Crystal; Symmetry; Case; Method; Volume [Å3/atom]; expt.
orthorhombic FeNi2; Cmmm; (100) in-plane biaxial strain of +1.5%; PET-OMat-S (machine-learned potential); 11.2; -
HfSSe; P3m1; -; PBE+D3(BJ); 22.9; -
AlB3N4; R3m; at 3 GPa; PET-OMat-S (machine-learned potential); 7.0; -
rhombohedral Sb; -; +1% [11-20] uniaxial strain; PET-MAD-S 1.6 (machine-learned potential); 31.8; unstrained Sb (R-3m): volume 30.20 Å³/atom (diffraction)
orthorhombic Cu6AlGe; Pmm2; (100) in-plane biaxial strain of -1%; r2SCAN; 12.0; -
rhombohedral B4NPSb2; R3m; -; optB88-vdW; 14.0; -
tetragonal SrFePbBi; I4/mmm; -; PBEsol; 27.1; -
hexagonal Na2Mn3TaO8; P6_3mc; -; PBE+U; 11.9; -
ideal beta-cristobalite GeO2; -; -; r2SCAN; 21.3; GeO2 (P42/mnm): volume 9.21 Å³/atom (diffraction)
SrB6; Pm-3m; -; PBE; 10.6; -
rhombohedral Sc2CrFeO6; R3; -; PBE; 10.9; -
tetragonal YAgSb2; P4/nmm; -; PBEsol; 23.5; -
monoclinic TaNb4N5; Cm; -1% [001] uniaxial strain; PBEsol; 10.6; -
Cu3Au-type Pd3Sn; -; -; MACE-MPA-0+D3(BJ) (machine-learned potential); 16.0; volume 15.61 Å³/atom (diffraction)
orthorhombic Al2SeS; Pmn2_1; -; PBE; 25.5; -
monoclinic Ru5Cu2Al3; P2/m; 20 GPa; PW91; 12.4; -
orthorhombic MgZn2O3; Imm2; -; LDA; 11.4; -
Cd4Se3Te; P3m1; +3% uniaxial strain along [0001]; bond-order (force field); 29.4; -
monoclinic Ga3AlP3As; Cm; (001) in-plane biaxial strain of +2.4%; PET-OMAD-S+D3(BJ) (machine-learned potential); 20.7; -
tetragonal Ba2HfZrO6; P4/mmm; -; PBE; 15.0; -
SnHfSe4; Cmmm; -; MACE-MPA-0 (machine-learned potential); 27.1; -
monoclinic WPtS2Se2; C2/m; 2 GPa; r²SCAN+rVV10; 19.6; -
cubic Li2IrGa; F-43m; -; optB88-vdW; 13.6; Li2IrGa (Fm-3m): volume 13.77 Å³/atom (diffraction)
SmNdMn4Ge4; P4/mmm; -; PBE; 17.5; -
NaTl-type LiCd; -; -; r2SCAN; 18.5; -
rhombohedral Sb2SSeTe; R3m; (0001) in-plane biaxial strain of -1.5%; PET-MAD-S 1.6+D3(BJ) (machine-learned potential); 27.5; -
orthorhombic CaSrSn2Se6; Imm2; -; PET-MAD-S 1.6 (machine-learned potential); 27.8; -
Nb2CAs MAX phase; -; -; PET-OMat-S (machine-learned potential); 14.6; -
tetragonal Ni5Au3; I4/mmm; (110) in-plane biaxial strain of -2%; EAM (force field); 13.1; -
YSc4InN6; Cm; +2% biaxial strain in the (100) plane; r2SCAN; 12.5; -
monoclinic Ga3AlPAs3; Pm; -; PBEsol; 22.1; -
trigonal WMo3N4; P-3m1; (0001) in-plane biaxial strain of +4.5%; PET-OMat-S (machine-learned potential); 10.8; -